Simulation summary

| formula | symmetry | method | E_g (QSGW with vertex corrections) [eV] | minimum vertical gap E_g,dir at the vertex-corrected QSGW level [eV] | lab value |
|---|---|---|---|---|---|
| orthorhombic CsAgTe | Pmma | QSGW with the vertex | 3.13 | 3.13 | - |
| wurtzite InAs | - | QSGW with the vertex | 0.56 | 0.56 | InAs (wurtzite, P63mc): band gap 0.44 eV (nanostructure, 300 K, polarized photocurrent spectroscopy) |
| tetragonal Li2MgSnSe4 | I-42m | QSGW with the vertex | 3.44 | 3.44 | Li2MgSnSe4 (orthorhombic diamond-like, Pmn21): band gap 2.62 eV (powder, 300 K, UV-vis-NIR diffuse reflectance) |
| rhombohedral Sc(SH)S | R3m | QSGW with the vertex | 3.53 | 4.36 | - |
| Ca3P2 | C2/m | QSGW with the vertex | 2.95 | 2.95 | - |
| orthorhombic SrB2Se4 | Cccm | QSGW with the vertex | 3.42 | 3.47 | - |
| kyawthuite (BiSbO4) | - | QSGW with the vertex | 5.13 | 5.48 | - |
| KMg4P3 | Cmcm | QSGW with the vertex | 2.96 | 2.96 | - |
| zinc-blende AlSb | - | QSGW with the vertex | 2.02 | 2.54 | band gap 1.6 eV, smallest direct gap 2.3 eV |
| rhombohedral ordered Ba0.5Ca0.5Te | R-3m | QSGW with the vertex | 2.95 | 3.80 | - |
| tetragonal MgBeTe2 | I-42d | QSGW with the vertex | 3.57 | 3.57 | - |
| monoclinic PbTiO4 | P2/c | QSGW with the vertex | 3.82 | 4.11 | - |
| monoclinic MgCd3GeS6 | Cc | QSGW with the vertex | 3.51 | 3.51 | - |
| cubic Na3SeF | Pm-3m | QSGW with the vertex | 4.90 | 5.08 | - |
| antiperovskite Ca3SnO | - | QSGW with the vertex | 0.65 | 0.65 | - |
| cubic NbOsSb | F-43m | QSGW with the vertex | 0.68 | 1.93 | - |